DFT results

| Formula | Symmetry | Case | Theory | Remark | Theoretical band-gap energy [eV] | lab value |
|---|---|---|---|---|---|---|
| Li3NbO4 | C2/m | - | hybrid DFT (HSE06) | - | 5.43 | - |
| Sr3ZrSe5 (strontium zirconium selenide) | C2/c, no. 15 | - | DFT (r2SCAN) | - | 1.80 | - |
| ScAlTiO5 (scandium aluminum titanium oxide) | P-1, no. 2 | - | DFT (r2SCAN) | - | 3.73 | - |
| Cu2Zn3O4 | P-3m1 | - | DFT (r2SCAN) | - | 0.32 | - |
| ZnS2 (zinc sulfide) | P6_3/mmc, no. 194 | - | hybrid DFT (HSE06) | - | 1.05 | ZnS2 (Pa-3): band gap 2.7 eV |
| CdIn2SnSb4 | Pmn21 | - | r²SCAN+rVV10 | without spin-orbit coupling | 0.08 | - |
| MgTe | P63/mmc | - | hybrid DFT (HSE06) | - | 1.56 | MgTe (F-43m): band gap 3.5 eV (quoted in the Experimental column of Table 1) |
| orthorhombic MgGeN2 | Pna2_1, no. 33 | - | hybrid DFT (HSE06) | - | 4.18 | MgGeN2 (Pna21): band gap 4.28 eV (film, optical transmittance) |
| BaYGe2 (barium yttrium germanide) | Cmcm, no. 63 | - | DFT (r2SCAN) | - | 0.00 | - |
| Ni2Pd6Te (nickel palladium telluride) | I4/mmm, no. 139 | - | DFT (r2SCAN) | - | 0.00 | - |
| Zr3Mn2Rh8Ga4Sn | P3m1 | - | DFT (r2SCAN) | - | 0.00 | - |
| La2PdAg2Bi4 | P21/m | - | r²SCAN+rVV10 | - | 0.00 | - |
| FeGe (iron germanide) | F-43m, no. 216 | non-spin-polarized | DFT (r2SCAN) | - | 0.20 | FeGe (hexagonal kagome (CoSn type), P6/mmm): band gap 0 eV (metallic, no gap) |
| As2Te3 | R3c, no. 161 | - | hybrid DFT (HSE06) | - | 1.58 | As2Te3 (monoclinic, C2/m): band gap 1.0 eV (0 K) |
| AuNO3 | Cmcm, no. 63 | - | hybrid DFT (HSE06) | - | 1.91 | - |
| La2TbTiO6 (lanthanum terbium titanium oxide) | Pmmm, no. 47 | - | r²SCAN+U | 4f levels left out | 1.91 | - |